Simulation summary

Q: What does HSEsol give for RuS2 (Pa-3) (on the lattice of FeS2)?
A: The calculated band gap is 1.33 eV.
Experimentally, RuS2 (pyrite, Pa-3) has a band gap of 1.25 eV (n-type).

Q: What does hybrid DFT (HSE06) give for TaPb2ScS6 (#225)?
A: The calculated band gap is 0.81 eV.

Q: What does DFT (PBE) give for NiLiO6I (#149)?
A: The calculated band gap is 1.10 eV.

Q: What does DFT (LDA) give for TaBiSe4 (#187) ((0001)-plane biaxial strain: +3%)?
A: The calculated band gap is 0.00 eV.

Q: What does DFT (PBEsol) give for Ge2Sb2Te5 (GST225) (#8) ((100)-plane biaxial strain: +3.6%)?
A: The calculated band gap is 0.00 eV.
Measurements on unstrained Ge2Sb2Te5 (amorphous) find an optical gap of 0.7 eV (Tauc gap, r = 2, approximate, Tauc plot).

Task: estimate the GW (G0W0 from PBE) result for Al3PAs2 (#156) ((0001)-plane biaxial strain: -1.2%).
Answer: calculated band gap 1.86 eV

Task: estimate the DFT (r2SCAN) result for MgB2C2 (#58).
Answer: calculated band gap 1.60 eV

Task: estimate the revPBE result for wurtzite indium monophosphide (#186).
Answer: calculated band gap 0.45 eV
In experiments on InP (P63mc), the band gap is 1.42 eV (nanostructure, 300 K, photoluminescence).

Q: What does PBE0 give for La2YLuO6 (Pm)?
A: The calculated band gap is 6.27 eV.

Q: What does GW (G0W0 from PBEsol) give for Al2SeS (#31)?
A: The calculated band gap is 2.68 eV.

Task: estimate the r²SCAN+D3(BJ) result for AlB7N8 (P-6m2).
Answer: calculated band gap 2.99 eV

Task: estimate the HSE06@PBE result for NaInCl4 (sodium tetrachloroindate) (#166) (P = 4.5 GPa).
Answer: calculated band gap 3.32 eV

Task: estimate the DFT (PBEsol) result for Ga2TaSc (#47).
Answer: calculated band gap 0.00 eV

Task: estimate the GLLB-SC result for HfSi2O6 (#5).
Answer: calculated band gap 9.13 eV

Q: What does r²SCAN+D3(BJ)-ATM give for Mo3WN4 (#10)?
A: The calculated band gap is 0.00 eV.

Q: What does PBE0@PBE give for ordered chalcopyrite zinc tin diphosphide (uniaxially strained by +1.5% along [001])?
A: The calculated band gap is 2.23 eV.
In experiments on unstrained ZnSnP2 (I-42d), the band gap is 1.62 eV.